First-principles data

We ran PBE+D3(BJ) on TiZrS₄ (titanium zirconium sulfide) (P3m1, no. 156) (under uniaxial strain of -0.75% in the [112̄0] direction) and found that its ⟨ε⊥⟩ is 0.141 %.

When TiNiGeSi (Pmn2₁, no. 31) (shear strain of +2.25% between the [001] and [100] directions) is calculated with DFT-LDA, the DOS within ~0.2 eV of EF is 0.341 states/eV per atom.

We ran SCAN on WTi₃Si₄ (tungsten titanium silicide) (Pmm2, no. 25) (remark: doubtful: the average over energy may be far from the value at the Fermi level itself, and can even change the other way) and found that its DOS within ~0.2 eV of EF is 0.445 states/eV per atom.

When Zr₂NbO₆ (zirconium niobium oxide) (P3̄m1, no. 164) ((0001) in-plane biaxial strain of +3%) is calculated with LAK, the calculated bandgap energy is 0.00 eV.

We ran MEAM (force field) on MnCoNi2 (Pmmm) (-1% uniaxial strain along [001]) and found that its E_strain is 0.717 meV per atom and its uniaxial stress (tension positive) is -2.064 GPa.

We ran DFT (PBE) on CdHgIn₂Al₂O₈ (Pm, no. 6) ((001) in-plane biaxial strain of -1.6%) and found that its average electron effective mass is 0.19 mₑ.

When HgZnSe₂ (mercury zinc selenide) (P3m1, no. 156) is calculated with DFT (PBEsol), the lowest zone-center optical phonon frequency (negative if imaginary) is 28.33 cm^-1.

We ran r2SCAN meta-GGA on HfCoNiSi₂ (hafnium cobalt nickel silicide) (I4̄m2, no. 119) ((001) in-plane biaxial strain of -1.6%) and found that its lattice strain Δd/d0 of the (001) planes is 1.472 %.

Experimentally, unstrained InVO4 (Cmcm) has a highest zone-centre phonon of 918 cm⁻¹ (Raman). When InVO₄ (indium orthovanadate) (I4₁/amd, no. 141) (fixed LuVO₄ cell) is calculated with PET-OMAD-S (machine-learned potential) (remark: without LO-TO splitting), the highest Γ-point phonon frequency is 846 cm^-1.

When the Nb-Rh compound NbRh₃ (Pm3̄m, no. 221) is calculated with MACE-MPA-0 (machine-learned potential), the modulus of rigidity (Hill average) is 136.8 GPa, the VRH Young's modulus is 350.1 GPa, the C11 is 411.8 GPa, the C12 is 191.4 GPa, the C44 is 158.1 GPa and the isotropic Poisson ratio (VRH) is 0.280.

We ran DFT (PBEsol) on K₃Cl₂I (P6̄m2, no. 187) (pressure: 4 GPa) and found that its average electron effective mass is 0.42 mₑ.

We ran DFT (PBE) on Fe4Co (Fmmm) (-1% uniaxial strain along [010]) and found that its net magnetization is 2.28 Bohr magnetons per atom.